When zirconium titanate (space group Pnc2) is calculated with WC, the computed bandgap is 3.13 eV. When ZrTiO4 (alloy, Pbcn) is measured, the band gap is 3.65 eV (diffuse reflectance at room temperature).

We ran PBEsol+D3 on CsPb2Br5 (space group I4/mcm) and found that its computed bandgap is 2.89 eV. In the lab, it shows an optical gap of 3.8 eV (powder, diffuse reflectance onset).

We ran PBE+D3 on CGa2S (space group P3m1) and found that its computed bandgap is 1.00 eV.

We ran DFT (PBE) on O8SiSn3 (space group P2) (+3% [100] uniaxial strain, lateral dimensions fixed) and found that its computed bandgap is 1.20 eV.

When a 2D sheet of HfSe3TeZr is calculated with DFT (PBEsol), the computed bandgap is 0.00 eV.

When F2KPPb2 (space group P-6m2) (under an applied pressure of 2 GPa) is calculated with r2SCAN meta-GGA, the computed bandgap is 0.50 eV.

We ran HSE03 on KNbO3 (space group Pm-3m) (+2.4% uniaxial strain along [111], other dimensions held) and found that its computed bandgap is 2.40 eV.

We ran SCAN on BaO6SrZr2 (space group Pmm2) and found that its computed bandgap is 3.79 eV.

When In2PAs (space group P-4m2) is calculated with GW (G0W0@PBE), the computed bandgap is 0.62 eV.

We ran DFT-LDA on LaNi2Sn2 (space group I4/mmm) and found that its computed bandgap is 0.00 eV.

When NbO6Sr2Ti (space group P4/mmm) ((001) plane strained biaxially by +0.5%) is calculated with DFT (PBE), the computed bandgap is 0.00 eV.

We ran rev-vdW-DF2 on delta-GaSe (space group P63mc) (+1% uniaxial strain along [11-20], other dimensions held) and found that its computed bandgap is 0.58 eV. When GaSe (P63mc) is measured, the band gap is 2.3 eV (film, 3 layers, 77 K, scanning tunnelling spectroscopy).